DFT results

Formula & Symmetry & Case & Method & Remark & Highest-frequency Γ mode without LO–TO splitting [cm-1] & experiment \\
\hline
CuGaI4 & I-4 & at 2 GPa & DFT-HSE06 & without LO-TO splitting & 224 & - \\
merenskyite (PdTe$_2$) & - & - & HSE06+D3(BJ) & without LO-TO splitting & 199 & - \\
ScZrCoZn & P4mm, No. 99 & [001]–[100] shear strain: +3% & PET-OMat-S (machine-learned potential) & without LO-TO splitting & 235 & - \\
WAlO4 & Cmmm & - & DFT-HSE06 & without LO-TO splitting & 904 & - \\
CaZnGeSe$_4$ & I$\bar{4}$, No. 82 & - & PET-MAD-S 1.6 (machine-learned potential) & without LO-TO splitting & 287 & - \\
CdHgTe2 & P-4m2 & at 8 GPa & DFT-PBEsol & without LO-TO splitting & 192 & - \\
CdZn3Se4 & P-4m2 & +1.5% biaxial strain in the (110) plane, other dimensions held & Stillinger-Weber (force field) & without LO-TO splitting & 320 & - \\
NbAu$_3$ & P4/nmm, No. 129 & - & MACE-MPA-0 (machine-learned potential) & without LO-TO splitting & 140 & - \\
CsCl-type KH & Pm$\bar{3}$m, No. 221 & (001) in-plane biaxial strain of +2.4%, no out-of-plane cell relaxation & PBE0 & without LO-TO splitting & 358 & - \\
Cs2Au2HfSe3S & P1 & - & DFT-PBEsol & without LO-TO splitting & 342 & - \\
VMnIrNi & Pmmm & +1% uniaxial strain along [100] & DFT-PBEsol & doubtful; without LO-TO splitting & 265 & - \\
BiSAt & P2$_1$/m, No. 11 & +4.5% uniaxial strain parallel to [100] & PET-MAD-S 1.6+D3(BJ) (machine-learned potential) & without LO-TO splitting & 249 & - \\
YPd$_5$Ge & P4/mmm, No. 123 & - & DFT-PBEsol & without LO-TO splitting & 246 & - \\
Be$_2$Mg$_2$STe$_3$ & Pmm2, No. 25 & - & HISS & without LO-TO splitting & 519 & - \\
Ti$_3$P$_4$ & Pnma, No. 62 & - & PET-OMat-S (machine-learned potential) & without LO-TO splitting & 472 & - \\
Au$_3$Cu & P4/mmm, No. 123 & - & DFT-HSE06 & without LO-TO splitting & 184 & - \\
ordered In$_{0.25}$Ga$_{0.25}$Al$_{0.5}$N & I$\bar{4}$2m, #121 & -2.4% (001) biaxial strain & DFT-r2SCAN & without LO-TO splitting & 706 & - \\
CaNiC$_2$ & Amm2, No. 38 & - & DFT-r2SCAN & without LO-TO splitting & 1533 & - \\
BaAg$_2$Al$_3$ & P6/mmm, No. 191 & - & PET-OMat-S (machine-learned potential) & without LO-TO splitting & 260 & - \\
Bi$_2$In$_2$CoAg & F222, no. 22 & - & DFT-PBEsol & without LO-TO splitting & 161 & - \\
In4NAs3 & P3m1 & at 1.5 GPa & DFT-r2SCAN & without LO-TO splitting & 509 & - \\
CdGaAlSe$_3$Te & P1, No. 1 & fixed CdInAlSe$_3$Te cell & DFT-r2SCAN & without LO-TO splitting & 343 & - \\
MgLaZn2Ge2 & P-3m1 & - & DFT-PBEsol & without LO-TO splitting & 234 & - \\
ZrGe & Pnma & - & DFT-PBEsol & without LO-TO splitting & 264 & - \\
corundum-type Ga$_2$O$_3$ & - & biaxially strained by +3% in the (10$\bar{1}$0) plane & DFT-r2SCAN & without LO-TO splitting & 670 & Ga2O3 (corundum, R-3c): highest zone-centre phonon = 686.7 cm⁻¹ (film, Raman scattering) \\
cubic CdS & F$\bar{4}$3m, No. 216 & biaxially strained by +0.5% in the (110) plane & DFT-PBEsol & without LO-TO splitting & 233 & CdS (F-43m): highest zone-centre phonon = 246 cm⁻¹ (film, 4.1 nm, 100 K, in situ resonant Raman) \\
Hg$_5$Se$_2$Te$_3$ & R3m, No. 160 & - & DFT-r2SCAN & without LO-TO splitting & 166 & - \\
MgBeZn$_2$Te$_4$ & R3m, No. 160 & - & DFT-HSE06 & without LO-TO splitting & 475 & - \\
In$_4$GaBP$_6$ & C222, No. 21 & - & PET-OMat-S (machine-learned potential) & without LO-TO splitting & 536 & - \\
RuNi$_2$Cu & P$\bar{6}$m2, No. 187 & biaxially strained by +1% in the (11$\bar{2}$0) plane & DFT-r2SCAN & without LO-TO splitting & 270 & - \\
HgF$_2$ & Pnma, No. 62 & - & optB88-vdW & without LO-TO splitting & 373 & - \\
Ba$_3$Sc$_4$O$_9$ & R$\bar{3}$, No. 148 & - & DFT-r2SCAN & without LO-TO splitting & 725 & - \\